DFT results

Formula, Symmetry, Case, Functional, Calculated band gap [eV], lab value
Ga3P2Sb, I-4m2, -, GW (G0W0 from PBE), 1.2, "Ga3P2Sb (alloy, F-43m): band gap = 1.65 eV (film)"
MgCNi3, Pm-3m, -2.4% biaxial strain in the (001) plane, PW91, 0.0, "unstrained MgCNi3 (Pm-3m): band gap = 0 eV (a metal, no gap)"
CdZn2S3, "I-4m2, #119", -, LAK, 2.7, -
Nb2GaC MAX phase, -, -, WC, 0.0, -